Calculations on GeSi7 [Pmm2, #25] with LDA yield a direction-averaged hole mass mh (harmonic mean) of 0.212 m0.
With PBEsol, we obtain for TaNbMn4 intermetallic [F-43m, #216] an E_f of -0.22 eV/atom.
Calculations on ZrSnS2Se2 [C2, #5] (-3% uniaxial strain along [010]) with PBE yield a calculated E_gap of 1.08 eV.
With PBE+D3(BJ), we obtain for NaAlNBr [R3m, #160] a cell volume per atom of 22.7 Å3/atom.
With PBE, we obtain for Ge3Si3N8 [R3] (+1.5% uniaxial strain along [0001], other dimensions held) a calculated min. direct gap of 2.740 eV.
With PBE, we obtain for titanium carbide (TiC) [P63mc, #186] a cell volume per atom of 11.2 Å3/atom. Measurements on TiC (Fm-3m) find a volume of 10.13 Å³/atom (diffraction).
Calculations on yttrium scandium gallium nitride (Y6ScGaN8) [C2/m, #12] with PBEsol yield a crystallographic density Dx of 5.914 g/cm^3, an average nearest-neighbor distance of 2.336 Å, an a-axis lattice constant of 21.86 Å, a b of 3.348 Å, a unit cell dimension c of 5.865 Å and an interaxial angle β in the conventional cell of 95.95 °.
With optB86b-vdW, we obtain for Ru (+1.5% biaxial strain in the (0001) plane) a lowest Γ-point phonon frequency excluding acoustic modes (imaginary reported as negative) of 191.1 cm^-1.
Calculations on Ga3AlAs3Sb [Cm, #8] (-0.8% uniaxial strain along [001]) with PET-OMat-S (machine-learned potential) yield a cell volume per atom of 25.1 Å3/atom.
Calculations on magnesium zinc selenide (MgZnSe2) [P-4m2, #115] with PET-OMAD-S (machine-learned potential) yield a cell volume per atom of 24.2 Å3/atom.
With PET-OMat-S (machine-learned potential), we obtain for MnFePdNi9 intermetallic [Amm2, #38] a modulus of rigidity (Hill average) of 85.36 GPa and a modulus of elasticity (Hill average) of 221.5 GPa.
Calculations on cubic perovskite LiNbO3 with PBE yield a crystallographic density Dx of 3.974 g/cm^3, an average nearest-neighbor distance of 2.140 Å, an a-axis lattice constant of 3.953 Å and a minimum nearest-neighbour distance for Nb of 1.977 Å. Experimentally, LiNbO3 (R3c) has a density of 4.7 g/cm³ (single crystal, Li-deficient).